* Mo3S4Se2, neutral sulfur-on-selenium antisite defect (SSe) (site 2 of 2) in a sheet, 27-site supercell: DFT-PBEsol (remark: doubtful) electron affinity (EA) 4.02 eV
* ZnHgSSe (R3m, no. 160), (11-20) facet, film thickness 4.1 Å: DFT-PBEsol electron affinity (EA) 3.99 eV
* 1T-PtSSe, 2D slab, 2 layers thick: PBE+D3(BJ) (remark: doubtful) electron affinity (EA) 4.24 eV
* phenacite-type Ge3N4, (0001) facet, film thickness 7.8 Å: DFT (LDA) electron affinity (EA) 5.68 eV
* YNbO4 (P2/c, no. 13), (001) facet, film thickness 5.3 Å: PBE0@PBE electron affinity (EA) 2.02 eV
* orthorhombic GeSe, 2D slab, layer number N = 1: SCAN electron affinity (EA) 3.39 eV; vs expt.: GeSe (Pnma): electron affinity = 4.27 eV (ionisation energy less the band gap)
* InGaAlN3 (Cm, no. 8), (010) facet, film thickness 9.7 Å: HSE06@PBE electron affinity (EA) 3.98 eV
* BiSbTe3 (P21/m, no. 11), 2D slab, 2 layers thick: PBE+D3(BJ) electron affinity (EA) 4.33 eV
* Ba2YTaO6 (Fm-3m, no. 225), (110) facet, film thickness 6.0 Å: DFT-PBEsol electron affinity (EA) 2.74 eV
* MoWS4, 2D slab: DFT-PBEsol electron affinity (EA) 4.01 eV
* Ag2InGaSe4 (I-4), (100) surface, 15.0 Å film: PBE+D3 electron affinity (EA) 5.14 eV
* ZnO, (11-20) facet, film thickness 8.2 Å: DFT (LDA) electron affinity (EA) 5.22 eV; vs expt.: electron affinity = 4.38 eV ((11-20) face)
* ferroelectric orthorhombic HfO2, (100) facet, film thickness 10.4 Å: HSEsol (remark: doubtful: the cells may differ in a second way, such as a distortion that only some of them made, so their differences needn't come from the stated change) electron affinity (EA) 2.71 eV; vs expt.: HfO2 (phase not stated): electron affinity = 2.5 eV
* Ge4Si (C2/m), (100) surface, 17.1 Å film, hydrogen-capped: DFT (LDA) (remark: doubtful: the cell's symmetry or starting geometry may have kept it from a lower structure) electron affinity (EA) 3.86 eV
* NaNbCl6 (P21/c, no. 14), 2D slab, 2 layers thick: DFT-PBE electron affinity (EA) 5.40 eV
* CaZn2Sb2, thin (10-11)-oriented layer, thickness ≈ 14 Å, Cd substituted for the outermost Zn: DFT-r2SCAN electron affinity (EA) 3.42 eV